Computed values

Q: What does r²SCAN give for Li15IrNb2O15 (space group C2/m)?
A: The average volume per atom is 9.6 Å³ per atom.

Task: estimate the r²SCAN result for ordered CdSn0.5Si0.5P2 (space group I-4).
Answer: average volume per atom 23.3 Å³ per atom

Q: What does r2SCAN+rVV10 give for Ge3 Se4 (space group C2/m)?
A: The average volume per atom is 22.6 Å³ per atom.

Task: estimate the r2SCAN+rVV10 result for LiYS2 (space group C2/m).
Answer: average volume per atom 20.2 Å³ per atom

Task: estimate the r²SCAN result for Ba1 N5 O3 Sc1 Ti5 (space group I4/mmm).
Answer: average volume per atom 11.4 Å³ per atom

Q: What does r2SCAN+rVV10 give for Si2O3Cl2 (space group R-3)?
A: The average volume per atom is 19.2 Å³ per atom.
As measured, Si2O3Cl2 (R-3) has a volume of 20.34 Å³/atom (291 K, diffraction).

Task: estimate the r²SCAN result for Li2ZrN2 (space group R-3m).
Answer: average volume per atom 10.5 Å³ per atom

Task: estimate the r²SCAN result for Bi1 Cr15 La1 O64 Sr15 (space group P-4).
Answer: average volume per atom 14.0 Å³ per atom

Q: What does r²SCAN give for Bi2HgZr4N3 (space group P-3m1)?
A: The average volume per atom is 18.7 Å³ per atom.

Q: What does r²SCAN give for As14 In19 Te7 (space group P31m)?
A: The average volume per atom is 31.1 Å³ per atom.

Task: estimate the HSE result for ZnIn2Te4 (space group I-4).
Answer: average volume per atom 34.4 Å³ per atom

Q: What does r2SCAN+U give for As2 Mn11 O16 (space group C2/m)?
A: The average volume per atom is 11.8 Å³ per atom.

Q: What does r²SCAN give for Cu2 I5 Pt1 (space group I4/m)?
A: The average volume per atom is 29.1 Å³ per atom.

Q: What does r²SCAN give for Ga5V4O16(AsO4)·H2O (space group P1)?
A: The average volume per atom is 16.8 Å³ per atom.

Q: What does r²SCAN give for B2 Nb1 Ru1 (space group Pnma)?
A: The average volume per atom is 10.8 Å³ per atom.

Q: What does r2SCAN+rVV10 give for ordered Mg0.5Cd0.5S (space group Pna21)?
A: The average volume per atom is 23.7 Å³ per atom.